Computed values

PBEsol predicts that NiAg2In4 (space group R-3m) (remark: without LO-TO splitting) has a highest zone-center phonon frequency of 221 cm⁻¹. PET-OMat-S (machine-learned potential) gives CsCl-type CoSi (space group Pm-3m) (+4.5% shear strain between [001] and [110]) (remark: without LO-TO splitting) a highest zone-center phonon frequency of 314 cm⁻¹. Experiment gives unstrained CoSi (P213) a highest zone-centre phonon of 420 cm⁻¹ (single crystal, infrared reflectivity). r²SCAN+rVV10 predicts that Zr₂SSeTe₂ (space group P3m1, trigonal) (remark: without LO-TO splitting) has a highest zone-center phonon frequency of 291 cm⁻¹. PBEsol predicts that CuAsN₂ (space group I4̄2d, tetragonal) (remark: without LO-TO splitting) has a highest zone-center phonon frequency of 704 cm⁻¹. PBEsol predicts that Y3IrZn2Al3 (space group P-62m) (remark: without LO-TO splitting) has a highest zone-center phonon frequency of 315 cm⁻¹. PBEsol predicts that PtMo₂B₂ (space group Immm, orthorhombic) (remark: without LO-TO splitting) has a highest zone-center phonon frequency of 809 cm⁻¹. PBE0 gives ZnMgRbBO₃Br₂ (space group R3, rhombohedral) (same cell size and shape as KMgZnBO₃Br₂) (remark: without LO-TO splitting) a highest zone-center phonon frequency of 1291 cm⁻¹. PBEsol predicts that Sr2AuSb (space group Amm2) (remark: without LO-TO splitting) has a highest zone-center phonon frequency of 138 cm⁻¹. PBEsol predicts that In₂Y₂Se (space group R3̄m, rhombohedral) (remark: without LO-TO splitting) has a highest zone-center phonon frequency of 202 cm⁻¹. r²SCAN predicts that PdSn2 (space group Fm-3m) (remark: without LO-TO splitting) has a highest zone-center phonon frequency of 138 cm⁻¹. PBEsol predicts that monoclinic WZnO₄ (-2.4% [001] uniaxial strain) (remark: without LO-TO splitting) has a highest zone-center phonon frequency of 882 cm⁻¹. Experimentally, unstrained WZnO4 (P2/c) has a highest zone-centre phonon of 906 cm⁻¹ (Raman spectroscopy). SevenNet-l3i5 (machine-learned potential) predicts that RuY₂LiO₆ (space group P2₁/c, monoclinic) (remark: not the ground state; without LO-TO splitting) has a highest zone-center phonon frequency of 650 cm⁻¹.